DFT results

r2SCAN+rVV10 gives K2ThSb2 [Ibam, No. 72] (non-spin-polarized) an E_form of -0.59 eV/atom.
r2SCAN gives MnCo3Ga8 [P4/mmm, No. 123] an E_form of -0.19 eV/atom.
r2SCAN predicts that BaHgGe2O6 [Pbcn, No. 60] has an E_form of -1.84 eV/atom.
r2SCAN+rVV10 gives Mn3InGaAs4 [P21/m] an E_form of -0.33 eV/atom.
r2SCAN+rVV10 predicts that FeScAlCrTe6 [P21/m, No. 11] has an E_form of -0.59 eV/atom.
r2SCAN gives Be2B6O11 [P-1, No. 2] an E_form of -2.63 eV/atom.
r2SCAN+U predicts that Ti3WO8 [Pm, No. 6] has an E_form of -2.95 eV/atom.
r2SCAN gives Cr2Cu5Ga3 [P21/m] an E_form of -0.09 eV/atom.
r2SCAN predicts that MnGa3As4 [P-43m, No. 215] has an E_form of -0.35 eV/atom.
r2SCAN predicts that Sr2YPSe6 [P-1] has an E_form of -1.41 eV/atom.
PBEsol gives ThCo2Si2 [I4/mmm, No. 139] an E_form of -0.85 eV/atom.
r2SCAN+rVV10 gives Ta3SiBi2 [Cmce, No. 64] an E_form of -0.14 eV/atom.
PBEsol predicts that Ni4Cu [R-3m, No. 166] has an E_form of 0.01 eV/atom.
r2SCAN+rVV10 predicts that NaReSiO6 [P-1, No. 2] has an E_form of -2.31 eV/atom.
r2SCAN gives PtGe2 [Pnnm, No. 58] (non-spin-polarized) an E_form of -0.32 eV/atom.
r2SCAN predicts that CaPtOF2 [P21/c, No. 14] has an E_form of -2.65 eV/atom.
r2SCAN gives Cs2TlGaO4 [I-4, No. 82] an E_form of -1.52 eV/atom.
r2SCAN gives Mn3TiN3 [P4/nmm] an E_form of -0.92 eV/atom.
r2SCAN gives GaBN2 [Pm, No. 6] an E_form of -0.84 eV/atom.
r2SCAN gives Ca2NiAg [C2/m, No. 12] an E_form of -0.21 eV/atom.
r2SCAN+rVV10 gives Cu3Ga2P4 [Cmcm] an E_form of -0.25 eV/atom.
HSE06 gives Cs2K2Tc2O3(PO4)2 [R-3m, No. 166] an E_form of -2.02 eV/atom.
r2SCAN+U predicts that Y2Cu2O5 [Pmmn] has an E_form of -2.51 eV/atom. When Y2Cu2O5 (Pna21) is measured, the formation enthalpy is -2.545 eV/atom (powder, 298.15 K).
r2SCAN predicts that VRu2B [P21/c] has an E_form of -0.37 eV/atom.